compound	symmetry	functional	V/N [Å³/atom]	expt.
BaCa2Bi2	P-3m1	PBE	41.3	-
hexagonal Y(OH)3	P63/m	r²SCAN	8.6	volume 8.59 Å³/atom (diffraction)